monoclinic K3Ca2USe6 in C2/m, monoclinic
functional: DFT-HSE06
calculated band gap: 2.4 eV

MgNi2RhC in P4/mmm
functional: DFT-r2SCAN
states at the Fermi level: 0.58 per eV per atom

monoclinic Au3Zn7 in C2/m, monoclinic
functional: DFT-r2SCAN
interband ε2 (3 eV): 6.7
interband ε2 (5 eV): 3.4

Cr5SiB2 in I4/mcm
functional: DFT-r2SCAN
elastic constant (C11): 395 GPa
elastic constant (C12): 82.4 GPa
elastic constant (C13): 48.3 GPa
elastic constant (C33): 342 GPa
elastic constant (C44): 165 GPa
elastic constant (C66): 154 GPa

triclinic TlPuHF6 in P1, triclinic
functional: r2SCAN shifted to the HSE06 gap
refractive index at long wavelengths: 1.62
electronic permittivity: 2.61
refractive index at 589 nm: 1.64
birefringence at long wavelengths: 0.090
birefringence at 589 nm: 0.099
Abbe number: 30

rhombohedral Li8ScO6 in R-3, rhombohedral
functional: DFT-r2SCAN
net magnetic moment: 0.1 μB per atom

tetragonal Mg2ZnAsN in P4/mmm, tetragonal
functional: DFT-r2SCAN
field gradient Vzz (Mg): -3.82 ×10²¹ V/m²
field gradient's asymmetry (Mg): 0.04
quadrupole coupling size (Mg): 18.4 MHz
highest NQR line (Mg): 5.51 MHz
field gradient Vzz (Zn): -12.4 ×10²¹ V/m²
field gradient's asymmetry (Zn): 0.00

monoclinic NaPb2MoF8 in P2/m, monoclinic
functional: r2SCAN+U
hole mass (along [101]): 1.4 m_e
hole mass (at 15° from [10−1]): 11 m_e
hole mass (along b): 35 m_e

Tutton salt K2Mg(SeO4)2·6H2O
functional: DFT-r2SCAN
elastic constant (C11): 35.8 GPa
elastic constant (C12): 18.2 GPa
elastic constant (C13): 21.1 GPa
elastic constant (C22): 39.1 GPa
elastic constant (C23): 14.7 GPa
elastic constant (C33): 48.4 GPa

trigonal AcPdIrO6 in P-31c, trigonal
functional: DFT-r2SCAN
sizes of spin moments (with spin-orbit coupling, Ir): 0.73 μB

tetragonal CrNi12Cu3 in P4/mmm, tetragonal
functional: DFT-r2SCAN
formation energy: 0.0 eV per atom

Ra2NbF8 in Cm
functional: DFT-r2SCAN
calculated least direct gap: 0.81 eV
calculated band gap with spin-orbit coupling: 0.77 eV

hexagonal K3TbSi2O7 in P63/mcm, hexagonal
functional: DFT-r2SCAN
volume: 16 Å³ per atom
lab value: volume 15.61 Å³/atom (diffraction)

orthorhombic Rb2CuF4 in Cmce, orthorhombic
functional: DFT-HSE06
calculated least direct gap: 4.94 eV

triclinic C10H5IO3 in P-1, triclinic
functional: r2SCAN+rVV10
electrons per atom (filled shells, I 5p): 4.9
band centre from the valence band top (filled shells, I 5p): -1.63 eV

Ba5LaO6 in C2/m
functional: DFT-r2SCAN
field gradient Vzz (La): 2.10 ×10²¹ V/m²
field gradient's asymmetry (La): 0.69
quadrupole coupling size (La): 10.4 MHz
highest NQR line (La): 2.12 MHz